DFT results

Formula, Space group, System, Theory, Remark, Result, observed
NiBi, Cmcm, dilute Nb impurity, r²SCAN, it replaces Bi; with a chemical potential of 0.0 eV for the replaced atom, solution energy referenced to the solute's elemental chemical potential 0.32 eV, -
Ba2CuO2Cl, R-3m, "neutral Ba vacancy, Ba-rich", r²SCAN, -, E_f (unrelaxed) 7.72 eV; change in total magnetization 2 μ_B, -
MgZnSi2As4, I-4, "neutral vacancy on the magnesium sublattice, μ_Mg at the Mg-rich limit", r²SCAN, -, E_f (unrelaxed) 3.81 eV, -
Ba2Ga6O11, Pnnm, oxygen self-interstitial, HSE06, further charges may be stable, (0/−2) transition level above the valence band 2.79 eV; (0/−2) transition level below the conduction band 1.75 eV, -
MgB2C2, Cmce, "Sm on Mg's site, site 8f at 0 0.22 0.49", r2SCAN with HSE06 band edges, 4f levels left out, (+1/0) donor level above the valence band 1.38 eV; (+1/0) donor level below the conduction band 0.51 eV, -
rutile GeO2, P42/mnm, As on Ge's site next to interstitial H, r²SCAN, -, binding energy (isolated defects minus complex) for As_Ge^+1 + H_i^+1 -> (As_Ge–H_i)^+2 -0.37 eV; binding energy (isolated defects minus complex) for As_Ge^-1 + H_i^+1 -> (As_Ge–H_i)^0 0.83 eV, -
GaN, -, pair made of a beryllium-for-gallium substitution and a germanium-for-gallium substitution, HSE06, -, binding energy (isolated defects minus complex) for Be_Ga^-1 + Ge_Ga^+1 -> (Be_Ga–Ge_Ga)^0 0.50 eV, -
wurtzite ZnTe, -, fluorine-for-tellurium substitution, DD-RSH-CAM, -, (+1/−1) transition level above the valence band 1.52 eV; (+1/−1) transition level below the conduction band 1.31 eV, -
Ba7SrTi8O24, I4mm, "Ti vacancy, site 8c at 0.25 0.25 0.88", r2SCAN with HSE06 band edges, "By its imaginary polar vibration the perfect crystal would distort at 0 K, and these numbers are for the undistorted form", (+2/+1) double donor level above the valence band 0.30 eV; (+2/+1) double donor level below the conduction band 3.01 eV, -
SnF4, I4/mmm, interstitial lithium atom, DD-RSH-CAM, further charges may be stable, (+1/0) donor level above the valence band 8.94 eV; (+1/0) donor level below the conduction band 0.59 eV, -
ordered zinc-blende SiGe, -, "helium interstitial migration, charge state 0", CCSD(T) embedded in RPA+, "The region's orbitals weren't clearly set apart from the rest in both structures, so the two regions may not be alike; The program warned of embedding_orbital_count_uncertain", activation energy for 3D migration 0.72 eV, -
Ga4Sb3As, P-43m, "O on Sb's site, in the growth that favours it most", r2SCAN+rVV10 with HSE06 band edges, -, ΔH_f (E_F = E_VBM + E_g/2) 2.60 eV, -
Pb5O4(SO4), P21/c, interstitial Pb, r2SCAN with HSE06 band edges, further charges may be stable, "zero-phonon line (ZPL) for hole capture at q = 0 2.28 eV; lattice reorganization energy λ (h⁺ capture, initial q = 0) 0.75 eV; average vibrational quantum for hole capture by a center of charge 0 29 meV; crossing-point barrier for nonradiative multiphonon hole capture by the center in charge state 0 0.77 eV; peak emission energy E_em for hole capture at charge 0 (if radiative) 1.52 eV; full width at half maximum of the emission band at 300 K for hole capture at charge 0 0.49 eV", -
ordered zinc-blende InGaAs2, -, "phosphorus interstitial migration, charge state +1", RPA+ on r2SCAN's orbitals, -, activation energy for migration in the (0 0 1) plane 0.92 eV, -
Ca3Zn3Te2O12, Ia-3d, fluorine-for-oxygen substitution, r2SCAN with HSE06 band edges, further charges may be stable, "zero-phonon line (ZPL) for hole capture at q = -1 3.31 eV; lattice reorganization energy λ (h⁺ capture, initial q = -1) 1.09 eV; average vibrational quantum for hole capture by a center of charge -1 57 meV; lower bound on the electron–phonon coupling strength (Huang–Rhys S) for hole capture at defect charge -1 19.1; crossing-point barrier for nonradiative multiphonon hole capture by the center in charge state -1 1.13 eV; peak emission energy E_em for hole capture at charge -1 (if radiative) 2.22 eV", -
H-type La2Si2O7 (010), -, "top layer O, then SiO, from the bulk band edges", r²SCAN, -, electron affinity χ 1.80 eV, -
MgCdSn2As4, I-4, "aluminum-for-tin substitution, 2b position, fractional coordinates 0, 0, 0.5, optimal growth conditions for forming the defect", r2SCAN+rVV10 with HSE06 band edges, -, "defect formation energy ΔH_D,q (q = 0, E_F = E_V) 0.92 eV; defect formation energy ΔH_D,q (q = -1, E_F = E_V) 0.94 eV", -
Ag2ZnSiSe4, I-4, Si on Zn's site, r2SCAN with HSE06 band edges, -, (+2/0) transition level above the valence band 1.11 eV; (+2/0) transition level below the conduction band 0.86 eV, -
Be2GeSiP4, I-4, "As on Si's site, in the growth that favours it most", r2SCAN with HSE06 band edges, -, "defect formation energy ΔH_D,q (q = +1, E_F = E_V) 0.09 eV; defect formation energy ΔH_D,q (q = 0, E_F = E_V) 1.49 eV; defect formation energy ΔH_D,q (q = -1, E_F = E_V) 3.34 eV", -
alpha-quartz SiO2, P3221, C on O's site next to Hf on Si's site, PBE0, C_O–Hf_Si(+2) may not be converged; the host may rearrange around C_O–Hf_Si(+2), binding energy (isolated defects minus complex) for C_O^+2 + Hf_Si^0 -> (C_O–Hf_Si)^+2 1.14 eV, -
Sr2NbMoO6 (11-1), C2/m, "top layer Sr2O2, then O and, on the other side, top layer O, then NbMoO2", r2SCAN+U, -, mean surface energy γ 1.31 J/m2; height of occupied surface states above the valence-band maximum (VBM) 0.51 eV; surface LUMO depth below the bulk conduction band minimum 0.14 eV; mean direction-averaged surface stress (tensile positive) 1.1 N/m, -
beta-CuI, P-3m1, -, r2SCAN+rVV10, -, atomic volume 26.2 Å³ per atom, CuI (F-43m): volume 29.08 Å³/atom (diffraction)
NbBr4 (001), C2/m, "top layer 2 Br, then Br", r2SCAN+rVV10, -, γ_surf 0.12 J/m2, -
Pb5Sb2S8, P-3m1, -, r2SCAN+rVV10, -, formation energy -0.51 eV per atom, -